At the MACE-MPA-0 (machine-learned potential) level, orthorhombic HfTiNbN₃ (hafnium titanium niobium nitride) (Cmmm) shows a formation energy per atom of -1.51 eV/atom.
At the DFT-PBE level, B3NPAs (P3m1) shows a modulus of rigidity (Hill average) of 83.67 GPa, an aggregate Young's modulus Y (VRH) of 215.5 GPa, an elastic stiffness coefficient c11 of 261.8 GPa, an elastic stiffness coefficient c12 of 168.9 GPa, an elastic stiffness coefficient c13 of 51.25 GPa and an elastic stiffness coefficient c33 of 460.6 GPa.
At the DFT-PBE level, cubic intermetallic RuIr (Pm3̄m) (remark: doubtful) shows a magnetization M of 0.58 Bohr magnetons per atom.
According to SevenNet-l3i5 (machine-learned potential), monoclinic BaSrCuO₃ (barium strontium copper oxide) (C2/m) (44% unlike-species pairs, C2/m ordering) has a configurational energy relative to the ordered C2/m structure containing 56% unlike pairs of -1.551 meV/atom.
At the DFT-PBE level, monoclinic GaAl₂N₂P (P2₁) shows a formation energy per atom of -0.76 eV/atom.
At the PBE0@PBE level, orthorhombic Mg₃CdF₈ (magnesium cadmium fluoride) (Cmmm) shows a theoretical band-gap energy of 7.84 eV.
Experimentally, Si0.5Ge0.5 (alloy, amorphous) has an optical gap of 1.43 eV (film, hydrogenated a-Si,Ge:H, about 50 at.% Ge, magnetron sputtered, Tauc plot). At the hybrid DFT (HSE06) level, rhombohedral SiGe (R3m) shows a theoretical band-gap energy of 1.06 eV.
At the DFT (r2SCAN) level, triclinic SrV₄Au₃O₁₂ (strontium vanadium gold oxide) (P1̄) shows a magnetization M of 0.04 Bohr magnetons per atom.
At the DFT-PBE level, an isolated sheet of TiSe₂ (titanium diselenide) shows a near-Fermi-level density of states (DOS, window half-width ≈ 0.2 eV) of 0.273 states/eV per atom and a mean in-plane stiffness (2D Young's modulus) of 58.08 N/m.
In the lab, YGa2 (P6/mmm) shows a formation enthalpy of -204 kJ/mol (give or take 0.024, by direct synthesis calorimetry). According to DFT-PBEsol, hexagonal intermetallic YGa₂ (P6/mmm) has a formation energy per atom of -0.70 eV/atom.
According to DFT (r2SCAN), tetragonal SnGeSe₄ (I4̄) has a theoretical band-gap energy of 1.84 eV.
At the DFT (r2SCAN) level, monoclinic Ga₆SbBi₅ (Cm) (uniaxial [010] strain of -4.5%, laterally clamped) shows a near-Fermi-level density of states (DOS, window half-width ≈ 0.4 eV) of 0.055 states/eV per atom.
Experimentally, ScPO4 (I41/amd) has a volume of 10.43 Å³/atom (diffraction). At the DFT (LDA) level, zircon-type ScPO4 (I41/amd) shows a V/N of 10.1 Å³ per atom.
According to DFT (LDA), tetragonal PtHgSeTe (P4/mmm) (same cell size and shape as PtPbSeTe) has a near-Fermi-level density of states (DOS, window half-width ≈ 0.2 eV) of 0.580 states/eV per atom and an average Fermi velocity of 7.935 10⁵ m/s.
According to DFT-PBE, orthorhombic intermetallic Sm₂Mn₄Pt₃Al₅ (Cmcm) has a lattice parameter a of 13.32 Å, a b-axis lattice constant of 7.912 Å and a lattice parameter c of 9.195 Å.
According to DFT-PBE, orthorhombic YPdC₂ (yttrium palladium carbide) (Amm2) has a near-Fermi-level density of states (DOS, window half-width ≈ 0.2 eV) of 0.339 states/eV per atom and an average Fermi velocity of 3.493 10⁵ m/s.